Computed values

Experimentally, MnF2 (rutile, P42/mnm) has an ordered moment of 5 μB (for Mn). r2SCAN+U gives fluorite-type MnF2 a maximum local magnetic moment of 4.40 Bohr magnetons, a μ_0M of 0.00 T and a ferromagnetic stabilization energy relative to the lowest competing magnetic order of -7 meV per magnetic atom.

r2SCAN gives rhombohedral LaLuMn2O6 [#146] a maximum local magnetic moment of 3.49 Bohr magnetons, a μ_0M of 0.80 T, an absolute spin polarisation at the Fermi level of 100 % and a ferromagnetic stabilization energy relative to the lowest competing magnetic order of 26.4 meV per magnetic atom.

r2SCAN+rVV10 predicts that orthorhombic NbWCl6F2 [#44] has a maximum local magnetic moment of 0.39 Bohr magnetons, a μ_0M of 0.00 T and a ferromagnetic stabilization energy relative to the lowest competing magnetic order of -7 meV per magnetic atom.

r2SCAN predicts that cubic CaCuO3 [#221] (remark: the magnetic order is undecided) has a maximum local magnetic moment of 0.08 Bohr magnetons, a μ_0M of 0.05 T, an absolute spin polarisation at the Fermi level of 22 % and a ferromagnetic stabilization energy relative to the lowest competing magnetic order of 1 meV per magnetic atom.

r2SCAN+rVV10 gives tetragonal LaTcN2 [#123] (remark: the magnetic order is undecided) a maximum local magnetic moment of 0.28 Bohr magnetons, a μ_0M of 0.00 T, an absolute spin polarisation at the Fermi level of 0.0 % and a ferromagnetic stabilization energy relative to the lowest competing magnetic order of -2 meV per magnetic atom.

r2SCAN gives Fe7SnN2 [I-42m] (remark: the magnetic order is undecided) a maximum local magnetic moment of 3.10 Bohr magnetons, a μ_0M of 0.00 T, an absolute spin polarisation at the Fermi level of 0.0 % and a ferromagnetic stabilization energy relative to the lowest competing magnetic order of -8 meV per magnetic atom.

r2SCAN predicts that MgNiF4 [Cmmm] has a maximum local magnetic moment of 1.73 Bohr magnetons, a μ_0M of 0.00 T and a ferromagnetic stabilization energy relative to the lowest competing magnetic order of -1 meV per magnetic atom.

r2SCAN predicts that tetragonal Ba2RhGe [#129] has a maximum local magnetic moment of 0.10 Bohr magnetons, a μ_0M of 0.04 T, an absolute spin polarisation at the Fermi level of 16 % and a ferromagnetic stabilization energy relative to the lowest competing magnetic order of 93 meV per magnetic atom.

r2SCAN predicts that tetragonal Sr2MgSi2 [#127] has a maximum local magnetic moment of 0.06 Bohr magnetons, a μ_0M of 0.05 T and an absolute spin polarisation at the Fermi level of 16 %.

r2SCAN+U predicts that cubic CaCu3Co4O12 [#204] has a maximum local magnetic moment of 0.06 Bohr magnetons, a μ_0M of 0.03 T, an absolute spin polarisation at the Fermi level of 32 % and a ferromagnetic stabilization energy relative to the lowest competing magnetic order of 12 meV per magnetic atom.

r2SCAN predicts that rhombohedral Li8Tc [#148] has a maximum local magnetic moment of 2.49 Bohr magnetons, a μ_0M of 0.00 T, an absolute spin polarisation at the Fermi level of 0.0 % and a ferromagnetic stabilization energy relative to the lowest competing magnetic order of -10 meV per magnetic atom.

r2SCAN+rVV10 predicts that hexagonal Y2HTe2 [#187] has a maximum local magnetic moment of 0.29 Bohr magnetons, a μ_0M of 0.00 T and a ferromagnetic stabilization energy relative to the lowest competing magnetic order of -29 meV per magnetic atom.

r2SCAN predicts that β-GdH2 has a maximum local magnetic moment of 6.93 Bohr magnetons, a μ_0M of 0.00 T, an absolute spin polarisation at the Fermi level of 0.0 % and a ferromagnetic stabilization energy relative to the lowest competing magnetic order of -16 meV per magnetic atom.

r2SCAN gives tetragonal ZrNiSiAs [#129] (remark: the magnetic order is undecided) a maximum local magnetic moment of 0.39 Bohr magnetons, a μ_0M of 0.00 T, an absolute spin polarisation at the Fermi level of 0.0 % and a ferromagnetic stabilization energy relative to the lowest competing magnetic order of 0.0 meV per magnetic atom.

r2SCAN gives tetragonal GdCo4B4 [#86] a maximum local magnetic moment of 6.99 Bohr magnetons, a μ_0M of 0.00 T, an absolute spin polarisation at the Fermi level of 0.0 % and a ferromagnetic stabilization energy relative to the lowest competing magnetic order of -5 meV per magnetic atom.

r2SCAN gives tetragonal CrIr [#123] a maximum local magnetic moment of 2.63 Bohr magnetons, a μ_0M of 0.00 T, an absolute spin polarisation at the Fermi level of 0.0 % and a ferromagnetic stabilization energy relative to the lowest competing magnetic order of -234 meV per magnetic atom.

r2SCAN gives tetragonal CoSn2 [#140] a maximum local magnetic moment of 0.59 Bohr magnetons, a μ_0M of 0.00 T, an absolute spin polarisation at the Fermi level of 0.0 % and a ferromagnetic stabilization energy relative to the lowest competing magnetic order of -18 meV per magnetic atom.

r2SCAN predicts that orthorhombic GdMnNiB6 [#44] has a maximum local magnetic moment of 6.98 Bohr magnetons, a μ_0M of 0.71 T, an absolute spin polarisation at the Fermi level of 70 % and a ferromagnetic stabilization energy relative to the lowest competing magnetic order of -28.6 meV per magnetic atom.

r2SCAN+U+rVV10 gives Tl2MnVCl6 [Fm-3m] a maximum local magnetic moment of 4.45 Bohr magnetons, a μ_0M of 0.38 T and a ferromagnetic stabilization energy relative to the lowest competing magnetic order of 2 meV per magnetic atom.

r2SCAN+rVV10 gives trigonal K2TiNiH6 [#164] a maximum local magnetic moment of 1.16 Bohr magnetons, a μ_0M of 0.00 T and a ferromagnetic stabilization energy relative to the lowest competing magnetic order of -123.4 meV per magnetic atom.

Measurements on BaMnAsF (P4/nmm) find an ordered moment of 3.65 μB (tetragonal ZrCuSiAs-type, for Mn, 4 K, neutron powder diffraction). r2SCAN gives BaMnAsF [P4/nmm] a maximum local magnetic moment of 4.02 Bohr magnetons, a μ_0M of 0.00 T and a ferromagnetic stabilization energy relative to the lowest competing magnetic order of -422 meV per magnetic atom.

r2SCAN gives tetragonal TiCo2Rh [#123] a maximum local magnetic moment of 1.72 Bohr magnetons, a μ_0M of 0.64 T, an absolute spin polarisation at the Fermi level of 82 % and a ferromagnetic stabilization energy relative to the lowest competing magnetic order of 21 meV per magnetic atom.

r2SCAN gives rhombohedral SrPaN2 [#166] a maximum local magnetic moment of 0.22 Bohr magnetons, a μ_0M of 0.00 T, an absolute spin polarisation at the Fermi level of 0.0 % and a ferromagnetic stabilization energy relative to the lowest competing magnetic order of -6.3 meV per magnetic atom.

r2SCAN+U gives Li2MoF4 [C2/m] a maximum local magnetic moment of 1.92 Bohr magnetons, a μ_0M of 0.00 T and a ferromagnetic stabilization energy relative to the lowest competing magnetic order of -428 meV per magnetic atom.